Computed values

TaNb2Se5 in P21/c by r2SCAN+rVV10 (remark: the magnetic order is undecided) => net magnetic moment μ 0.00 μB/atom
V2SiO4(100) surface in Fd-3m by r2SCAN+U => γ_surf 1.77 J/m^2
TiCrSi2 in Cmce by r²SCAN => theoretical density 4.81 g/cm³, decomposition energy ΔEd (compound minus competing phases) 56 meV atom⁻¹, E_coh 4.87 eV/atom, density of states at the Fermi level 0.52 per eV per atom
NbNiAs2 in Pnma, spin polarisation off by r2SCAN+rVV10 => volume 16.1 Å3/atom; vs measured: NbNiAs2 (Pnma): volume 15.42 Å³/atom (diffraction)
FeIn2Si in P21 by r²SCAN => formation energy -0.06 eV/atom
BaPdSc2O6 in P2_1/c by r²SCAN => formation energy -2.65 eV/atom
RbTlBr4(112) surface in I4_1/a by r2SCAN+rVV10 => γ_surf 0.16 J/m^2
NaBiO2 in C2/c by r²SCAN => formation energy -1.49 eV/atom
MgHf2Ta2C2 in P-3m1 by r²SCAN => theoretical density 11.38 g/cm³, decomposition energy ΔEd (compound minus competing phases) 44 meV atom⁻¹, E_coh 7.11 eV/atom
Ti2MoAs5 in C2/m by r2SCAN+rVV10 => formation energy -0.55 eV/atom
Cr2Co4P3 in Pnma by r²SCAN => theoretical density 7.11 g/cm³, decomposition energy ΔEd (compound minus competing phases) 13 meV atom⁻¹, E_coh 4.52 eV/atom, density of states at the Fermi level 0.28 per eV per atom
YBiIrO5 in P2_1/c by r2SCAN+rVV10 => net magnetic moment μ 0.00 μB/atom
NdMn3V4O12 in Im-3 by r2SCAN+U => theoretical density 5.63 g/cm³, decomposition energy ΔEd (compound minus competing phases) 28 meV atom⁻¹
YNbCo in P4/nmm by r²SCAN => formation energy -0.07 eV/atom
Ag2OF in P-6m2 by r²SCAN => formation energy -0.54 eV/atom
La3Nb2Ge2 in P4/nmm by r²SCAN (remark: the magnetic order is undecided) => largest atom-resolved magnetic moment 0.51 Bohr magnetons, saturation magnetic polarisation Js 0.03 T, magnitude of the spin polarisation of the Fermi-level density of states 12 %
YSe2F in P2_1 by r2SCAN+rVV10 => formation energy -2.40 eV/atom
In2WO3 in Cmcm, spin polarisation off by r²SCAN => volume 19.5 Å3/atom
Hf2Nb2Fe7Rh in R3m, u: 6.3, double counting: fixed, bands: r2scan, kelvin: 600 by r2SCAN+DMFT at 600 K with U = 6.3 eV and a fixed double counting => magnetic-ion character at the poorer band edge in DMFT, set to 0 if gapless or if a wide band determines the gap 0.00 %
Lu3Cr2Si3 in Cmcm by r²SCAN => volume 18.8 Å3/atom
Sr2Mg3O5 in Pmmm by r²SCAN => volume 12.7 Å3/atom
CaNiSnN2 in P2_1/m by r²SCAN => formation energy -0.41 eV/atom
W2CuSn in P3 by PET-MAD, harmonic, on a structure that the potential relaxed and DFT didn't => lowest zone-center optical phonon frequency (MLIP, imaginary shown as negative) 4 cm⁻¹, ω_max(Γ) (MLIP, no LO-TO splitting) 259 cm⁻¹, lowest vibrational wavenumber among modes that double the unit cell (machine-learned force field, negative when imaginary) 2 cm⁻¹, largest imaginary phonon frequency from a machine-learning potential (given as negative, 0 if none) 0 cm⁻¹, highest phonon wavenumber calculated with a machine-learning force field 259 cm⁻¹, average phonon frequency from a machine-learning interatomic potential 142 cm⁻¹
NdMnN2 in Pmmn by r²SCAN (remark: 4f levels left out) => calculated Eg^dir 0.43 eV